La4H11F (space group Cm, #8) by HSE06 -> calculated E_g (direct) 3.094 eV
Ba4SbO6 (space group R-3c, #167) by HSE12s+SOC -> calculated energy band gap 0.00 eV
Fe4Rh5Zn (space group P4/mmm, #123) by LAK -> magnetic moment per atom 1.81 μ_B/atom
Pu (space group Fddd), +1.2% biaxial strain in the (010) plane by MACE-MPA-0 (machine-learned potential) (remark: without LO-TO splitting) -> ω_max(Γ) 157 cm⁻¹
Al6Se5S (space group P3m1), at 1 GPa by HSE06+D3 -> calculated energy band gap 1.87 eV
Cd4SnO5 (space group I4, #79) by HSE06 -> calculated E_g (direct) 2.567 eV
TiPt2Al (space group P4/mmm, #123), ε_biax = -3% in the (001) plane by PBEsol (remark: doubtful) -> E_strained − E_unstrained 19.62 meV per atom
USn3 (space group P4/mmm, #123) by r2SCAN -> cell volume per atom 25.4 Å³ per atom [observed: USn3 (Pm-3m): volume = 24.49 Å³/atom (diffraction)]
tetracobalt nitride (space group Pm-3m, #221), +2% [001] uniaxial strain by AM05+SOC -> average DOS within approximately ±0.2 eV of the Fermi level 1.365 states/eV per atom, maximum atom-resolved spin moment 1.899 μB, magnitude of the largest atomic orbital magnetic moment 0.148 μB [observed: Co4N (Pm-3m): ordered moment = 1.43 μB (film, for Co, 300 K, XMCD)]
Y6P2SbAs3 (space group Cm, #8) by BEEF-vdW (remark: doubtful: it includes the strain energy of another functional's geometry) -> enthalpy of formation -1.49 eV atom⁻¹
NbGa (space group Pnma, #62) by r2SCAN -> cell volume per atom 16.5 Å³ per atom
Pd9CoSn2 (space group P4/mmm) by SevenNet-0 (machine-learned potential) -> elastic stiffness constant C44 54.89 GPa, Hill-averaged Poisson ratio 0.385, v_L (polycrystal) 4.458 km/s, polycrystalline shear wave velocity 1.928 km/s, Debye temperature from elastic wave velocities 257.6 K
LiBa2CuO4 (space group P4/mmm, #123), lattice parameters set to LiSr2CuO4 values by vdW-DF2 (remark: doubtful: the gap is so narrow that the bands may be crossed or inverted) -> calculated E_g (direct) 0.230 eV
MgGeO3 (space group P21/m) by rev-vdW-DF2 (remark: without LO-TO splitting) -> ω_max(Γ) 834 cm⁻¹ [observed: MgGeO3 (R-3): highest zone-centre phonon = 719 cm⁻¹ (powder, 293 K, Raman spectroscopy)]
Ru2PdNiSiGe3 (space group P1, #1), ordered P1 structure with 17% unlike-atom pairs by HSE06 (remark: doubtful: it includes the strain energy of another functional's geometry) -> enthalpy of formation -0.49 eV atom⁻¹
C4H4GaI3N2 (space group P-1, #2), ε_biax = +0.8% in the (001) plane by HSE12s+SOC -> calculated E_g (direct) 3.207 eV
zinc bromide (space group P-3m1, #164) by rev-vdW-DF2 -> bulk modulus B 24 GPa
bismuth bromide (space group P21/c, #14), -0.5% [010] uniaxial strain by vdW-DF2 -> electron band mass 0.66 mₑ
Sc3In5 (space group Cmmm, #65) by PBEsol -> lowest zone-center optical phonon frequency (negative if imaginary) 54.62 cm⁻¹
ordered Ge1.5Si1.5C2 (space group Imm2, #44), applied [010]–[100] shear of +0.75% by GFN1-xTB (tight binding) -> calculated energy band gap 0.00 eV
Ca5B3O9F (space group Cm, #8), applied [100]–[010] shear of +4.5% by r2SCAN (remark: doubtful) -> directional harmonic mean hole mass ⟨1/m_h*⟩⁻¹ 3.445 mₑ
Co3Pt2 (space group P-3m1, #164) by PBEsol+DMFT -> maximum dynamically screened moment of a d shell in the paramagnetic state 1.194 μB, largest instantaneous d-shell magnetic moment 1.760 μB, effective mass enhancement 2.433
α-krypton difluoride (space group I4/mmm, #139), pressurized to 1 GPa by PET-MAD-S 1.6+D3(BJ) (machine-learned potential) -> cell volume per atom 18.2 Å³ per atom
Ca2Sb3AsP2 (space group P1, #1) by r2SCAN -> enthalpy of formation -0.51 eV atom⁻¹